trigonal SrIrRhO6 (P-31m) was studied in DFT (LDA), where its total magnetic moment per atom equals 0.06 μB per atom.

Within DFT (r2SCAN), trigonal TiMoReS6 (P3m1) (at 4 GPa) is found to have a total magnetic moment per atom of 0.08 μB per atom.

Within DFT (LDA), cubic TaPd (Pm-3m) (remark: without LO-TO splitting) is found to have a highest phonon wavenumber at q = 0 (without LO–TO splitting) of 103 cm^-1.

In the lab, unstrained P (Cmce) shows a volume of 19.03 Å³/atom (293 K, diffraction). rhombohedral P (R-3m) (+2.4% uniaxial strain along [0001]) was studied in r2SCAN+D3(BJ), where its cell volume per atom equals 26.1 Å3/atom.

hexagonal Hf6CoS2 (P-62m) was studied in PET-OMat-S (machine-learned potential), where its compression modulus equals 131 GPa.

Within vdW-DF2, orthorhombic FeCo3Ge (Cmcm) (at 6 GPa) is found to have a D(E) averaged from about 0.2 eV below to about 0.2 eV above EF of 0.767 states/eV per atom, a spin polarization P close to the Fermi level of -38.73 % and a largest local magnetic moment (spin contribution) of 2.598 μB.

trigonal AuAgF6 (P312) was studied in SevenNet-0 (machine-learned potential), where its elastic stiffness coefficient c44 equals 9.56 GPa, its Hill-averaged Poisson ratio equals 0.380, its polycrystalline longitudinal sound velocity equals 2.563 km s⁻¹, its transverse elastic wave velocity in the polycrystal equals 1.129 km s⁻¹ and its elastic Debye temperature θD equals 153.7 K.

An ultrathin sheet of AlB3N2P2 was studied in N12-SX, where its calculated VBM–CBM gap equals 2.68 eV.

When Sn (I41/amd) is measured, the transverse speed of sound is 1594 m/s, or 1.594 km/s (293 K). When Sn (beta (white tin), I41/amd) is measured, the Poisson's ratio is 0.33. When Sn (white, I41/amd) is measured, the longitudinal speed of sound is 3.3 km/s (298 K). Within DFT (PBEsol), body-centered tetragonal Sn (I4/mmm) is found to have an elastic stiffness coefficient c13 of 51.25 GPa, an elastic stiffness coefficient c33 of 81.60 GPa, an elastic stiffness coefficient c44 of 14.46 GPa, a Hill-averaged Poisson ratio of 0.381, a polycrystalline longitudinal sound velocity of 3.138 km s⁻¹ and a transverse elastic wave velocity in the polycrystal of 1.377 km s⁻¹.

trigonal Zr3CrIn2C2 (P3m1) was studied in DFT (PBEsol), where its D(E) averaged from about 0.2 eV below to about 0.2 eV above EF equals 0.398 states/eV per atom, its spin polarization P close to the Fermi level equals 21.73 %, its Voigt–Reuss–Hill shear modulus equals 84.44 GPa, its aggregate Young's modulus Y (VRH) equals 207.2 GPa, its elastic stiffness coefficient c11 equals 248.8 GPa and its elastic stiffness coefficient c12 equals 74.74 GPa.

Within TPSS, tetragonal Sr2FeTaO6 (P4/mmm) (remark: doubtful: it includes the strain energy of another functional's geometry) is found to have a formation enthalpy of -2.63 eV per atom.

Measurements on CuAl (η2, C2/m) find a formation enthalpy of -39.9 kJ/mol. cubic CuAl (Pm-3m) was studied in N12, where its formation enthalpy equals -0.13 eV per atom.

Experiment gives unstrained SiC (moissanite, P63mc) a refractive index of 2.69 (single crystal). Within MVS, SiC (P3m1) (+1.5% shear strain between [11-20] and [0001]) is found to have an E_onset (α = 10 μm⁻¹) of 5.273 eV, a 589 nm reflectivity of 19.43 %, a refractive index n (λ = 589 nm) of 2.576, an Im(ñ) at 589 nm of 0.000, a refractive index n (λ = 193 nm) of 3.746 and an Im(ñ) at 193 nm of 0.936.

Within DFT (r2SCAN), BaPd3Ni2 (P6/mmm) is found to have a calculated VBM–CBM gap of 0.00 eV.

Within r2SCAN+rVV10, Nb4Mn (I4/m) is found to have a D(E) averaged from about 0.2 eV below to about 0.2 eV above EF of 0.858 states/eV per atom.

In experiments on unstrained MoO3 (Pnma), the volume is 12.69 Å³/atom (diffraction). MoO3-II (+3% uniaxial strain along [100]) was studied in r2SCAN+rVV10, where its cell volume per atom equals 12.5 Å3/atom.

Within DFT (PBEsol), tetragonal Pd7GeSi6 (P4/mmm) (on the lattice of Co7GeSi6) is found to have a mean nearest-neighbor separation of 2.394 Å and a Pd-site bond distance averaged over the first neighbor shell of 2.456 Å.

orthorhombic Fe6In2SnPb3 (Imm2) (at 9 GPa) was studied in SevenNet-0 (machine-learned potential) (remark: not the ground state), where its cell volume per atom equals 17.6 Å3/atom.

Cu2InGaS4 (I-42m) (at 6 GPa) was studied in hybrid DFT (HSE06), where its cell volume per atom equals 18.8 Å3/atom.

hexagonal La2PdAs2 (P6_3/mmc) (at 0.5 GPa) was studied in PET-OMAD-S (machine-learned potential), where its cell volume per atom equals 24.3 Å3/atom.

Within HSE03, U2Zr (P6/mmm) is found to have a cell volume per atom of 20.5 Å3/atom.

As measured, unstrained CrB2 (P6/mmm) has a volume of 7.82 Å³/atom (diffraction). Within DFT (PBEsol), rhombohedral CrB2 (R-3m) (-1.2% biaxial strain in the (10-10) plane) is found to have a cell volume per atom of 7.5 Å3/atom.

Within r2SCAN+D3(BJ), rhombohedral PdCu2Li2 (R-3m) is found to have a D(E) averaged from about 0.2 eV below to about 0.2 eV above EF of 0.244 states/eV per atom.

monoclinic Cu3AuZn (C2/c) was studied in DFT (PBEsol), where its formation enthalpy equals -0.09 eV per atom.